formula & symmetry & experimental value & theory & result \\
\hline
AlB2-type scandium diboride & P6/mmm, hexagonal & bulk modulus = 196 GPa (powder, high-pressure X-ray diffraction) & revPBE+D3 & bulk modulus B 204 GPa \\
K2Si4O9 & P63/m & K2Si4O9 (phase not stated): formation enthalpy = -1035 kcal/mol (298 K, crystalline, from the elements) & PBE0 & formation energy per atom -2.7 eV/atom \\
Nb2AlC MAX phase & - & - & r2SCAN+D4 & elastic modulus C33 316 GPa; elastic modulus C44 150 GPa; elastic modulus C66 112 GPa \\
ThCr2Si2-type LaPd2As2 & - & - & rVV10 & formation energy per atom -0.8 eV/atom \\